Mg$_2$Hf$_2$SbAs (Cmcm, no. 63), (001) in-plane biaxial strain of +1% by r2SCAN meta-GGA => a 6.051 Å, b 14.57 Å, c lattice constant 5.964 Å, volumetric mass density 7.609 g/cc, mean nearest-neighbour (NN) spacing 2.850 Å, minimum first-shell distance around Mg 2.825 Å
Ti$_4$NbCN$_4$ (R3m, no. 160) by r2SCAN meta-GGA => a 3.025 Å, c lattice constant 37.45 Å, volumetric mass density 5.914 g/cc, mean nearest-neighbour (NN) spacing 2.133 Å
orthorhombic barium indate, -1% strain applied along the [010] axis by r2SCAN meta-GGA => a 16.80 Å, b 6.084 Å, c lattice constant 5.996 Å, volumetric mass density 6.334 g/cc, mean nearest-neighbour (NN) spacing 2.215 Å, minimum first-shell distance around Ba 2.644 Å; vs measured: Ba2In2O5 (Ima2): a = 16.754, b = 6.105, c = 5.973 Å (diffraction, on the paper's own axes)
CaYPd$_4$Si$_2$P$_2$ (P4mm, no. 99), +1% strain applied along the [110] axis by r2SCAN meta-GGA => a 4.118 Å, c lattice constant 9.940 Å, volumetric mass density 6.627 g/cc, mean nearest-neighbour (NN) spacing 2.483 Å, minimum first-shell distance around Ca 3.072 Å, longest center-to-vertex distance in the Ca coordination polyhedron 3.254 Å